DFT results

[GGA-PBEsol] Al4NP3 in Amm2, at p = 4 GPa: V/N = 16.9 A^3/atom
[r2SCAN+rVV10] Ba2Sb2O7 in Imma: V/N = 14.7 A^3/atom
[GGA-PBEsol] Zr8AgAuIn2 in C2/m, (001)-plane biaxial strain: +1%: V/N = 21.1 A^3/atom
[GGA-PBEsol] BaPtSn3 in I4mm: V/N = 26.4 A^3/atom
[PET-OMat-S (machine-learned potential)] Be3ZnSe3Te in Pm: V/N = 20.2 A^3/atom
[r2SCAN+D3(BJ)] CaMgVI6 in P312, (0001)-plane biaxial strain: -1%: V/N = 35.3 A^3/atom
[HISS] Ti2MnFePt4 in Cmmm: V/N = 14.8 A^3/atom
[GGA-PBEsol] Zr3HfCN3 in Amm2: V/N = 11.9 A^3/atom
[r²SCAN] Mo2CoPt5 in Amm2: V/N = 14.8 A^3/atom
[DFT-LDA] LiInS2 in P3m1: V/N = 19.5 A^3/atom [experimental value: LiInS2 (Pna21): volume = 22.43 Å³/atom (diffraction)]
[r²SCAN] SnGe in P-3m1, (0001)-plane biaxial strain: -0.8%: V/N = 28.7 A^3/atom
[r²SCAN] RbBr2 in C2/m: V/N = 40.6 A^3/atom
[PET-OMAD-S (machine-learned potential)] Al2GaN3 in P-3m1: V/N = 8.7 A^3/atom
[revTPSS] WMoRu2 in Pmmm: V/N = 14.5 A^3/atom
[DFT-LDA] MgAgCu2 in P4/mmm: V/N = 13.5 A^3/atom
[GGA-PBEsol] AuNi7 in Fm-3m: V/N = 11.3 A^3/atom
[r2SCAN+rVV10] In2BiO2 in Fmmm: V/N = 18.7 A^3/atom
[PET-OMat-S (machine-learned potential)] Ba2HoSbO6 in Fm-3m, -3% biaxial strain in the (001) plane (remark: not the ground state): V/N = 14.7 A^3/atom
[MACE-MPA-0 (machine-learned potential)] ZrGaAl2 in I4/mmm, at p = 10 GPa: V/N = 15.8 A^3/atom
[GGA-PBEsol] SnB2ZrS3O3 in P1: V/N = 17.4 A^3/atom
[rMS-RPBEl] CoPtB2 in Amm2: V/N = 9.2 A^3/atom
[r²SCAN] Na3AgAu2F6 in C2/m: V/N = 14.9 A^3/atom
[PET-OMat-S (machine-learned potential)] GeSiC in P3m1, at 12 GPa: V/N = 13.0 A^3/atom
[PET-MAD-S 1.6 (machine-learned potential)] Ca2ThS4 in Cmmm, -1.5% uniaxial strain along [001]: V/N = 27.5 A^3/atom
[r²SCAN] TiV3 in P4/nmm: V/N = 14.2 A^3/atom
[HSE] MgMoN2 in P63/mmc, +4.5% biaxial strain in the (10-10) plane: V/N = 10.2 A^3/atom [experimental value: unstrained MgMoN2 (P63/mmc): volume = 9.68 Å³/atom (298 K, diffraction)]
[SG4] In4N2PAs in Pm: V/N = 20.6 A^3/atom
[r²SCAN] Co2MnNiB2 in Fmm2: V/N = 9.0 A^3/atom
[SCAN] fluorite ThO2, at p = 12 GPa: V/N = 13.8 A^3/atom [experimental value: ThO2 (Fm-3m) at ambient pressure: volume = 14.57 Å³/atom (diffraction)]
[HSE] Ti5Ru4Al in P4/mmm: V/N = 14.5 A^3/atom
[r²SCAN] Sc2SnGeO7 in Cm: V/N = 13.3 A^3/atom
[DFT-LDA] HfPb2GeO8 in Cmm2: V/N = 12.1 A^3/atom